Computed values

Q: What does GGA-PBEsol give for GeSc₂Se₂Te₂ (Imm2)?
A: The energy of formation is -0.98 eV per atom.

Task: estimate the PET-OMat-S (machine-learned potential) result for NbCo₃ (Pm3̄m) (at the lattice parameters of NbIr₃).
Answer: lowest optical phonon at the zone centre (negative if imaginary) 111.3 cm⁻¹

Q: What does GGA-PBEsol give for Li2Sn2O5 (Ccc2)?
A: The density is 4.048 g/cm³, the mean distance to the nearest neighbour is 1.936 Å, the lattice constant a is 6.246 Å, the lattice constant b is 16.63 Å, the lattice constant c is 5.234 Å and the mean distance from the Sn site to its 4 nearest neighbours is 1.963 Å.

Q: What does GGA-PBEsol give for 4H-Au (P6₃/mmc)?
A: The volume is 17.3 Å³ per atom.
When Au (Fm-3m) is measured, the volume is 16.96 Å³/atom (diffraction).

Q: What does r²SCAN give for B20 FeSi ((001) biaxial strain, ε = -0.8%)?
A: The volume is 10.6 Å³ per atom.

Q: What does GGA-PBEsol give for ordered Hg₀.₅Zn₀.₅Te (P3m1) ([0001] axis strained uniaxially by +1.5%)?
A: The mean transverse strain is -0.407 %.

Task: estimate the GGA-PBEsol result for SSi3O8 (C2).
Answer: density 2.462 g/cm³, mean distance to the nearest neighbour 1.603 Å, lattice constant a 7.514 Å, lattice constant b 6.348 Å, lattice constant c 6.964 Å and β of the conventional cell 97.15 °

Task: estimate the GGA-PBE result for LuScSi2O7 (C2) (-2.25% uniaxial strain along [100]).
Answer: energy relative to the unstrained cell 4.405 meV/atom and uniaxial stress, positive in tension -4.994 GPa

Q: What does GGA-PBEsol give for hcp Fe (P63/mmc)?
A: The density is 9.448 g/cm³, the mean distance to the nearest neighbour is 2.379 Å, the lattice constant a is 2.429 Å, the lattice constant c is 3.843 Å and the mean distance from the Fe site to its 12 nearest neighbours is 2.404 Å.
In experiments on Fe (cubic), the density is 7.87 g/cm³.

Q: What does SevenNet-l3i5 (machine-learned potential) give for CoRuAl (F4̄3m)?
A: The lowest optical phonon at the zone centre (negative if imaginary) is 177.4 cm⁻¹.

Q: What does LDA give for SnZnS₂ (R3m)?
A: The hole mass (harmonic mean over directions) is 0.442 m_e.

Task: estimate the GGA-PBE result for Sc₆AlN₇ (C2/m).
Answer: shear modulus (Hill average) 151.9 GPa, Young's modulus (Hill average) 364.1 GPa, Poisson's ratio (Hill average) 0.199, longitudinal speed of sound in a polycrystal 9.790 km/s and transverse speed of sound in a polycrystal 6.002 km/s

Q: What does PBE+D3(BJ) give for MgPbO₂ (P4mm) (remark: doubtful)?
A: The hole mass (harmonic mean over directions) is 1.082 m_e.

Task: estimate the TPSS result for WO₃ (Cmcm) ([001] axis strained uniaxially by +3.6%).
Answer: computed smallest direct gap 1.184 eV
Experimentally, unstrained WO3 (P21/c) has a smallest direct gap of 3.5 eV (direct optical gap, photoelectrochemical).

Q: What does GGA-PBE give for a sheet of WSeTe (+0.8% biaxial strain in its plane)?
A: The energy relative to the unstrained cell is 1.547 meV/atom and the mean in-plane stress, positive in tension is 0.940 N/m.

Task: estimate the LDA result for HfZrTi₂Si₄ (Pm) ([001] axis strained uniaxially by +3%).
Answer: density of states within about 0.2 eV of the Fermi level 0.337 states/eV per atom

Q: What does vdW-DF-cx give for a two-dimensional structure of SnPt₂S₂Te₃Se (remark: doubtful)?
A: The electron affinity is 4.25 eV.

Task: estimate the r²SCAN+rVV10 result for CsLiCrO₄ (F4̄3m) ((111) biaxial strain, ε = +3%).
Answer: mean electron mass 3.61 electron masses

Task: estimate the GW (G0W0@PBEsol) result for InAl₂Sb₂As (P3m1).
Answer: computed band gap 0.77 eV

Q: What does HSE06 give for ScAlSi2O7 (C2) (+1.5% biaxial strain in the (100) plane)?
A: The computed smallest direct gap is 6.515 eV.

Task: estimate the HSE06@PBE result for MgZn2O3 (P3m1) (-3% biaxial strain in the (10-10) plane).
Answer: computed smallest direct gap 2.866 eV
Experiment gives MgZn2O3 (alloy, P63mc) a band gap of 3.99 eV (film, optical transmission).

Q: What does LDA give for Ni (I4/mmm)?
A: The volume is 10.1 Å³ per atom.
As measured, Ni (Fm-3m) has a volume of 10.94 Å³/atom (293 K, diffraction).

Q: What does PET-OMat-S+D3(BJ) (machine-learned potential) give for In4Se3S (R3m)?
A: The lowest optical phonon at the zone centre (negative if imaginary) is 14.74 cm⁻¹.

Q: What does GGA-PBEsol give for NbWNiSi₆ (I4mm)?
A: The computed band gap is 0.00 eV.

Q: What does SevenNet-l3i5 (machine-learned potential) give for HfTa5Ti4Si6 (Amm2)?
A: The shear modulus (Hill average) is 73.76 GPa and the Young's modulus (Hill average) is 194.6 GPa.

Q: What does GGA-PBE give for CoCuSn2 (Pnnm)?
A: The density of states within about 0.2 eV of the Fermi level is 0.598 states/eV per atom.

Q: What does GGA-PBEsol give for Co₃PtSi₈ (Pmmm)?
A: The density of states within about 0.4 eV of the Fermi level is 0.289 states/eV per atom.

Task: estimate the WC result for fluorite-type CoSi₂ (Fm3̄m) ((001)-plane biaxial strain: -4.5%, cell clamped out of plane).
Answer: density of states within about 0.2 eV of the Fermi level 0.309 states/eV per atom and mean Fermi velocity 7.942 10⁵ m/s

Q: What does r²SCAN give for NaCl-type ScAs?
A: The density of states within about 0.2 eV of the Fermi level is 0.107 states/eV per atom, the shear modulus (Hill average) is 61.09 GPa, the Young's modulus (Hill average) is 150.1 GPa, the elastic constant C11 is 204.5 GPa, the elastic constant C12 is 36.01 GPa and the elastic constant C44 is 49.17 GPa.

Task: estimate the rev-vdW-DF2 result for HfZr₂TiSe₈ (P2/m) ((100) biaxial strain, ε = +0.5%).
Answer: volume 24.3 Å³ per atom

Q: What does rSCAN give for TiO2 (P42/nmc)?
A: The computed smallest direct gap is 3.073 eV.
In the lab, TiO2 (anatase, I41/amd) shows a smallest direct gap of 3.5 eV.

Q: What does r²SCAN give for LuOs₂Si₂ (I4/mmm) ((100) biaxial strain, ε = +1.5%)?
A: The density of states within about 0.2 eV of the Fermi level is 0.567 states/eV per atom, the energy relative to the unstrained cell is 7.178 meV/atom and the mean in-plane stress, positive in tension is 4.593 GPa.